DFT results

We ran SevenNet-l3i5 (machine-learned potential) on Se6Sn2Zr (R-3) (remark: doubtful: it includes the strain energy of another functional's geometry) and found that its E_form is -0.7 eV per atom. When CGe6Si (P3m1) is calculated with DFT (r2SCAN), the atomic volume is 20 Å³/atom. We ran hybrid DFT (HSE06) on OSc2 (P63mc) (at the lattice parameters of Sc2N) and found that its density of states N(E) averaged over approximately EF ± 0.2 eV is 0.681 states/eV per atom. We ran PBEsol+D3 on BaGaOP (P3m1) and found that its electron effective mass is 0.29 m₀. When AlGa5N5P (P3m1) is calculated with DFT-PBEsol, the atomic volume is 12 Å³/atom. We ran DFT (r2SCAN) on CaCuNiSi (P-6m2) and found that its density of states N(E) averaged over approximately EF ± 0.2 eV is 0.439 states/eV per atom. When Fe3Ge (Pm-3m) (-2% uniaxial strain along [111]) is calculated with BEEF-vdW, the softest optical mode frequency at q = 0 (negative if unstable) is 170.3 1/cm. When CN2Nb2Zr (Imm2) is calculated with DFT (r2SCAN), the atomic volume is 11 Å³/atom. When Bi2MgO6 (P-31m) is calculated with r2SCAN+D3(BJ)-ATM (remark: without LO-TO splitting), the highest phonon wavenumber at q = 0 (without LO–TO splitting) is 577 1/cm. We ran rSCAN on GeSi3 (P-4m2) (-1.5% equibiaxial strain in (001)) and found that its atomic volume is 20 Å³/atom. We ran hybrid DFT (HSE06) on As3Ge2HgMgP (P1) and found that its electron effective mass is 0.07 m₀. When Pb6S7Sn (R-3m) is calculated with DFT (r2SCAN), the softest optical mode frequency at q = 0 (negative if unstable) is -34.01 1/cm. We ran HSE12 on GeVZr (P4/nmm) and found that its density of states N(E) averaged over approximately EF ± 0.4 eV is 0.309 states/eV per atom. We ran HISS on Ba3Sn16Sr5 (Pm) (remark: doubtful: so small a gap may close between the k-points) and found that its calculated E_gap is 0.1 eV. When AsTe2Y3 (P-3m1) is calculated with hybrid DFT (HSE06), the calculated E_gap is 0.0 eV. When Ge2Sc (Cmcm) (+3.6% uniaxial strain parallel to [001]) is calculated with PET-OMAD-S (machine-learned potential), the atomic volume is 18 Å³/atom. We ran GFN1-xTB (tight binding) on O2Ti(B) (+0.5% uniaxial strain parallel to [010]) and found that its E(ε) − E(0) is 0.137 meV/atom and its axial stress under uniaxial loading (tensile positive) is 0.821 GPa. When AgNaRb2S4Ti (C222) is calculated with DFT (r2SCAN), the softest optical mode frequency at q = 0 (negative if unstable) is 10.51 1/cm, the average ε∞ is 3.754 and the long-wavelength refractive index n∞ averaged over polarisation directions is 1.938. When Mg3Ni2Pd4Sb3 (Imm2) is calculated with GAM, the atomic volume is 17 Å³/atom. We ran DFT (r2SCAN) on CsRbSZn (F-43m) and found that its direction-averaged hole mass mh (harmonic mean) is 1.117 m₀. When KAuSi2 (P4/mmm) is calculated with SevenNet-0 (machine-learned potential) (remark: without LO-TO splitting), the highest phonon wavenumber at q = 0 (without LO–TO splitting) is 718 1/cm. When AgCsKSb (P21/m) (-3.6% equibiaxial strain in (001)) is calculated with DFT (r2SCAN), the atomic volume is 37 Å³/atom. We ran MS0 on Sr4PbTeSe4 (I4/m) and found that its calculated E_gap is 1.8 eV. We ran DFT (r2SCAN) on Pb6SSeTe4 (C2/m) (remark: doubtful) and found that its electron effective mass is 0.15 m₀. When Br6CdSn2 (C2/m) is calculated with DSH, the calculated E_gap is 3.9 eV. We ran GAM on Ga4GeS2Si (I-4) and found that its E_form is -0.2 eV per atom. We ran PET-OMAD-S (machine-learned potential) on Na2K (P63/mmc) and found that its atomic volume is 47 Å³/atom. When Na2K (P63/mmc) is measured, the volume is 49.76 Å³/atom (diffraction). We ran rev-vdW-DF2 on GeRh2Sn3 (Fmm2) (remark: doubtful: it includes the strain energy of another functional's geometry) and found that its E_form is -0.2 eV per atom. When BaPd2P4 (I4/mmm) (on the lattice of BaNi2P4) is calculated with DFT-PBEsol, the ρab (phonon-limited, 300 K) is 27.41 micro-ohm cm, the c-axis ρe-ph at 300 K is 44.92 micro-ohm cm, the λep is 0.370 and the mean free path le of conduction electrons at 300 K is 8.156 nm. When AlO3Y (P21/m) is calculated with DFT (LDA), the atomic volume is 13 Å³/atom. Measurements on AlO3Y (P63/mmc) find a volume of 12.34 Å³/atom (diffraction). We ran TPSSh on ZnAl2O4 spinel (Fd-3m) (-0.75% uniaxial strain along [110]) and found that its calculated smallest direct gap is 5.195 eV. We ran optB88-vdW on ZnSiSb2 (I-42d) (+1% biaxial strain in the (100) plane, other dimensions held) and found that its E(ε) − E(0) is 1.889 meV/atom and its mean in-plane stress (negative in compression) is 1.086 GPa.